First-principles data

HSE06 predicts that the (010) surface of Ba2ZnNAs in P21/m (6.2 Å film) has a CBM depth below vacuum of 2.50 eV.
optPBE-vdW predicts that Cr4Fe8AlGa3 in P-43m (remark: doubtful) has a cell volume per atom of 12.3 Å^3/atom.
HSE06 predicts that Mn4FeNi5(110) in C2/m (7.7 Å film) has a work function of 3.79 eV.
LDA predicts that InTaO3(110) in C2/m (12.5 Å film) has an ionization energy of 5.94 eV.
HSE06 gives BaAgCuS2 in Cmme a cell volume per atom of 22.2 Å^3/atom.
r2SCAN gives Al substituting for Si (next to 3 Co and 1 Ni) in TaCoNiSi3 in R3m (1 in 12) an electronic density of states near the Fermi level (within about 0.4 eV) of 0.186 states/eV per atom.
HSE06+D3(BJ) gives Hf2TaS4Se2 in P-3m1 a formation energy per atom of -1.54 eV/atom.
r2SCAN+D3(BJ)+SOC gives Si_Ge in V6GeSb in Pm-3 (1 in 4) a substitution energy of -0.47 eV.
HSE03 predicts that SrLa2InN in P2/m has an electronic density of states near the Fermi level (within about 0.4 eV) of 0.444 states/eV per atom.
Experiment gives bulk ZnSnO3 (R-3) a band gap of 3.7 eV (powder, optical absorption). HSE06+D3(BJ) predicts that a sheet of ZnSnO3 in R3m (2 layers) has a theoretical direct band gap of 0.269 eV.
optB88-vdW gives a neutral Ge vacancy (next to 1 Ge, 2 Si and 1 Sn) in Sn5Ge3Si4 in P1 (24-atom cell, from the pure elements) (remark: doubtful: it includes the strain energy of another functional's geometry) a ΔE_f of 0.69 eV.
r2SCAN gives a neutral Sc vacancy in Sc2Pt8As in P4/mmm (33-atom cell, from the pure elements) a ΔE_f of 5.87 eV.